Computed values

| Crystal | Symmetry | Method | Remark | Formation energy [eV atom⁻¹] | expt. |
|---|---|---|---|---|---|
| LuCo2BGe | I4mm | MACE-MPA-0 (machine-learned potential) | - | -0.51 | - |
| Hf3CO2 | I4/mmm | DFT (PBEsol) | - | -1.88 | - |
| ErAl2 | P6/mmm | DFT (PBEsol) | doubtful: the run may have ended in a false, metastable or unconverged electronic or spin state | -0.43 | - |
| Sr2GeO4 | P2_1/m | MACE-MPA-0 (machine-learned potential) | - | -2.61 | - |
| TaZrMo2P4 | Pmm2 | PET-OMAD-S (machine-learned potential) | - | -0.96 | - |
| Pd4Si | Cmmm | DFT (PBEsol) | - | -0.48 | - |
| YRhSi | P4/nmm | hybrid DFT (HSE06) | - | -1.20 | - |
| Rb4CdP2 | R-3m | DFT (PBEsol) | - | -0.31 | - |
| CsHg2InSe4 | I222 | DFT-LDA | - | -0.57 | - |
| TiPt2Ga | P6_3/mmc | hybrid DFT (HSE06) | - | -0.98 | - |
| ScWO4 | Cmmm | DFT (PBEsol) | - | -2.71 | - |
| Ca6ZrS8 | Fm-3m | SCAN | - | -2.34 | - |
| Sn5Si3 | Pm | DFT-LDA | doubtful: it includes the strain energy of another functional's geometry | 0.15 | - |
| KAgRbIrH6 | F-43m | DFT (r2SCAN) | - | -0.14 | - |
| Mg4Nb2O9 | P6_3/m | SevenNet-l3i5+D3(BJ) (machine-learned potential) | - | -2.69 | Mg4Nb2O9 (P-3c1): formation enthalpy = -4424 kJ/mol (powder, DSC heat of reaction of MgO with Nb2O5) |
| Ba2SrMg | F-43m | AM05+SOC | - | 0.05 | - |
| TaMoSi4C6 | P3m1 | TM | - | 0.02 | - |
| MgAg2PbSe4 | I-42m | DFT-LDA | doubtful: it includes the strain energy of another functional's geometry | -0.32 | - |
| SrZn2AlSi | Imm2 | DFT (PBEsol) | - | -0.34 | - |
| Ga5BP6 | Pmm2 | r2SCAN+D3(BJ)-ATM | - | -0.43 | - |
| NbVMoO8 | Cm | mBEEF | - | -2.48 | - |
| B7P2As3Sb2 | R3m | hybrid DFT (HSE06) | - | 0.00 | - |
| SrBaNI | P6_3mc | PBEsol+D3 | doubtful: it includes the strain energy of another functional's geometry | -1.56 | - |
| CuAgB2S4 | I-4 | DFT (PBEsol) | - | -0.33 | - |
| TiTaC2 | R3m | r2SCAN+rVV10 | - | -0.69 | - |
| Ga2Al | C2/m | DFT (PBEsol) | - | 0.00 | - |
| PtNiAl2 | Fm-3m | DFT (PBEsol) | - | -0.83 | - |
| Ti3Ir2Ga3 | P-62m | DFT (r2SCAN) | - | -0.72 | - |
| LiAgGa2Se3Te | P1 | DFT (PBEsol) | - | -0.58 | - |
| HfNb2WO10 | P4mm | DFT-LDA | doubtful: it includes the strain energy of another functional's geometry | -2.94 | - |
| Ti4InSiC2 | P-6m2 | DFT-LDA | - | -0.83 | - |
| YCoIn2 | Cmcm | DFT (PBEsol) | - | -0.35 | - |